First-principles data

formula, symmetry, case, functional, average volume per atom [A^3/atom], expt.
Fe2Pd3Ni3, Pm, -1.5% biaxial strain in the (001) plane, DFT (PBEsol), 12.1, -
C12H8N2Te4, #2, +2% biaxial strain parallel to (001), r2SCAN+D3(BJ), 13.2, -
vanadium selenide (V2Se5), #59, -, rev-vdW-DF2, 28.3, -
intermetallic V3RhPt4, #38, at p = 4 GPa, PET-OMat-S (machine-learned potential), 14.2, -
AgCuSbO3, #7, -, SevenNet-0+D3(BJ) (machine-learned potential), 12.9, -
intermetallic LiVRhTl, #216, -, vdW-DF-C09, 15.1, -
barium uranium chromium oxide (Ba2UCrO6), #225, -, DFT (PBEsol), 14.0, -
Sn3Si3N8, #6, -, PET-OMat-S (machine-learned potential), 13.6, -
intermetallic Mn3Au5, #65, at p = 6 GPa, PET-OMat-S (machine-learned potential), 16.2, -
intermetallic CaYCu2Ga4, #38, -, r2SCAN meta-GGA, 17.8, -
W2MoSiC4, P3m1, P3m1 order with 30% unlike pairs, DFT (PBEsol), 11.9, -
Sn3CdO4, R-3m, -, r2SCAN meta-GGA, 15.6, -
C3H20N4Se10, #42, -, HSE06+D3, 16.0, -
SiS, Cmc21, -, HSE06+D3(BJ), 21.3, -
Pd6SiSb, P4/mmm, -, MACE-MPA-0 (machine-learned potential), 15.7, -
Ca3SiO, #62, +0.5% biaxial strain parallel to (010), r2SCAN meta-GGA, 21.1, unstrained Ca3SiO (Pnma): volume = 20.98 Å³/atom (diffraction)
iron carbide (Fe3C2), #63, -, DFT (PBEsol), 8.3, -
In2Al2NAs3, P-4m2, -, GFN1-xTB (tight binding), 20.9, -
intermetallic TaMo3Pt2Co2, #42, -, HSE12s, 14.1, -
C16H8Se3, #19, -, r2SCAN+D3(BJ), 11.7, -
C8H7BrO2, #2, at p = 4 GPa, r2SCAN+D3(BJ), 8.7, "C8H7BrO2 (P-1) at ambient pressure: volume = 10.70 Å³/atom (173 K, diffraction)"
MgCdSTe, #119, -, r2SCAN meta-GGA, 23.4, -
tungsten titanium sulfide (WTi2S6), #12, -, r2SCAN+rVV10, 19.2, -
zinc selenide (ZnSe), #160, -, HSE06 hybrid DFT, 23.2, ZnSe (F-43m): volume = 22.55 Å³/atom (diffraction)